Calculated properties

With mBJ, we obtain for substitutional zirconium on the niobium site (site 2 of 2) in LaNb2O8Y [C2] (x_Zr = 25%) a net spin moment of the cell of 1 μB and a largest spin moment on one atom of 0.427 μB.

With GGA-PBE, we obtain for substitutional carbon on the nitrogen site (next to 3 In and 3 Y) in ordered YSc0.5In0.5N2 [R3m] (x_C = 6.25%) a computed widest gap near the Fermi level of 0.704 eV and a computed gap between filled and empty levels of 0.000 eV.

Calculations on CdO4SnZn [Imma] with HSE06@PBE yield a computed band gap of 2.1 eV.

With r²SCAN, we obtain for CrLiO6Si2 pyroxene [C2/c] a largest spin moment on one atom of 2.387 μB. Experiment gives CrLiO6Si2 (monoclinic pyroxene, low-temperature, P21/c) an ordered moment of 2.06 μB (powder, for Cr, neutron diffraction).

Calculations on LuS (10-10) [P6_3/mmc] (film 9.4 angstroms in thickness) with GGA-PBEsol yield a surface energy of 1.0 J/m².

Calculations on BInNP (11-20) [P3m1] (film 10.1 angstroms in thickness) with GGA-PBE yield a mean distance to the nearest neighbour of 1.778 Å, a distance between the film's outermost nuclei of 8.663 Å and a shortest distance between two atoms of 1.391 Å.

With GGA-PBEsol, we obtain for substitutional aluminum on the germanium site in hexagonal GeO2 (x_Al = 16.7%) a net spin moment of the cell of 1 μB and a largest spin moment on one atom of 0.227 μB.

Calculations on tetragonal BaO3Ti with GGA-PBE yield a computed widest gap near the Fermi level of 1.838 eV and a computed gap between filled and empty levels of 1.838 eV. Measurements on BaO3Ti (P4mm) find a band gap of 3.1 eV (single crystal).

With r²SCAN, we obtain for the (11-20) surface of Zr2CN [R-3m] (8.2 Å film) a mean distance to the nearest neighbour of 2.213 Å, a distance between the film's outermost nuclei of 6.511 Å and a shortest distance between two atoms of 2.170 Å.

Calculations on GeN2OSi [P2_1] with SevenNet-0 (machine-learned potential) yield an energy of formation of -1.1 eV per atom.

With r2SCAN+D4, we obtain for GaS2Tl [P3m1] an energy of formation of -0.5 eV per atom.

Calculations on the (100) surface of LaSbO4 [Pbcn] (8.1 Å film) with GGA-PBEsol yield a mean distance to the nearest neighbour of 2.022 Å, a distance between the film's outermost nuclei of 7.575 Å and a shortest distance between two atoms of 1.937 Å.

With GGA-PBEsol, we obtain for Ge2TiV (100) [Imm2] (film 9.5 angstroms in thickness) a surface energy of 1.8 J/m².

With rev-vdW-DF2, we obtain for ordered Sn0.5Ge0.5Se0.5Te0.5 [Pm] a volume of 28 Å³ per atom.

Calculations on BaO3Pb [Imma] with GGA-PBE yield a volume of 16 Å³ per atom. Experimentally, BaO3Pb (Imma) has a volume of 15.44 Å³/atom (diffraction).

Calculations on a two-dimensional crystal of ordered MoTe0.25Se1.75 with r²SCAN yield a computed band gap of 1.5 eV.